Calculated properties

[PBEsol] Ta2TiMo5 (I4/mmm) (remark: without LO-TO splitting): highest Γ-point phonon frequency = 298 cm^-1
[CHGNet 0.3.0+D3(BJ) (machine-learned potential)] tetragonal urea (CH4N2O), at a pressure of 4 GPa (remark: without LO-TO splitting): highest Γ-point phonon frequency = 3431 cm^-1 [experimental value: CH4N2O (P-421m): highest zone-centre phonon 3453 cm⁻¹ (film, FTIR transmission)]
[PET-OMAD-S (machine-learned potential)] AlZr3S (Cmcm) (remark: doubtful: it relaxed to a cell whose proportions differ from the given one's by over 8%; without LO-TO splitting): highest Γ-point phonon frequency = 444 cm^-1
[rVV10] C10H20N6NiO8S2 (P-1), at a pressure of 2 GPa (remark: without LO-TO splitting): highest Γ-point phonon frequency = 3215 cm^-1
[PET-MAD-S 1.6 (machine-learned potential)] BaSbAs2 (C2/m) (remark: without LO-TO splitting): highest Γ-point phonon frequency = 231 cm^-1
[PBEsol] PuAg2Cl6 (C2/m) (remark: without LO-TO splitting): highest Γ-point phonon frequency = 279 cm^-1
[SevenNet-0 (machine-learned potential)] LiAlSe2 (lithium aluminum diselenide) (R3m) (remark: without LO-TO splitting): highest Γ-point phonon frequency = 455 cm^-1
[MACE-MPA-0 (machine-learned potential)] Cu2BaO4 (I41/a) (remark: without LO-TO splitting): highest Γ-point phonon frequency = 550 cm^-1
[PET-OMat-S (machine-learned potential)] ordered Zr4FeIn0.5Ga2.5 (I4/mmm) (remark: doubtful: it relaxed to a cell whose proportions differ from the given one's by over 8%; without LO-TO splitting): highest Γ-point phonon frequency = 226 cm^-1
[r2SCAN] PbBa2SrTe4 (P2/m) (remark: without LO-TO splitting): highest Γ-point phonon frequency = 128 cm^-1
[rVV10] PtTaHf2S8 (P3m1) (remark: without LO-TO splitting): highest Γ-point phonon frequency = 333 cm^-1
[PBEsol] Ni3Ru7 (C2/m) (remark: without LO-TO splitting): highest Γ-point phonon frequency = 240 cm^-1
[PBEsol] InMnAsSe (R3m) (remark: not the ground state; without LO-TO splitting): highest Γ-point phonon frequency = 225 cm^-1
[PBEsol] Ni2AuAgPb4 (P2/m) (remark: without LO-TO splitting): highest Γ-point phonon frequency = 201 cm^-1
[PBEsol] W7Ni (Im-3m) (remark: without LO-TO splitting): highest Γ-point phonon frequency = 226 cm^-1
[MACE-MPA-0 (machine-learned potential)] Pb3Si2C3 (Fmm2) (remark: doubtful: it relaxed to a cell whose proportions differ from the given one's by over 8%; without LO-TO splitting): highest Γ-point phonon frequency = 822 cm^-1
[PET-OMat-S (machine-learned potential)] ZrNiGe4 (P4/mmm) (remark: without LO-TO splitting): highest Γ-point phonon frequency = 233 cm^-1
[SevenNet-0 (machine-learned potential)] V4Al23 (P63/mmc) (remark: without LO-TO splitting): highest Γ-point phonon frequency = 300 cm^-1
[PET-OMat-S (machine-learned potential)] IrCo3Ti4P4 (P-43m) (remark: without LO-TO splitting): highest Γ-point phonon frequency = 410 cm^-1
[PET-MAD-S 1.6+D3(BJ) (machine-learned potential)] ordered Mg0.25Zn0.75Po (P-43m) (remark: without LO-TO splitting): highest Γ-point phonon frequency = 250 cm^-1
[SevenNet-0 (machine-learned potential)] AlIn2La6Ge (F222) (remark: without LO-TO splitting): highest Γ-point phonon frequency = 203 cm^-1
[r2SCAN+D3(BJ)] C8H6N2S6 (P21/c), at a pressure of 1.5 GPa (remark: without LO-TO splitting): highest Γ-point phonon frequency = 3177 cm^-1
[SevenNet-l3i5 (machine-learned potential)] Sn4Au2PdCo (C2/m) (remark: without LO-TO splitting): highest Γ-point phonon frequency = 176 cm^-1
[r2SCAN+D3(BJ)] C5H5BrClN (Pca21) (remark: without LO-TO splitting): highest Γ-point phonon frequency = 3232 cm^-1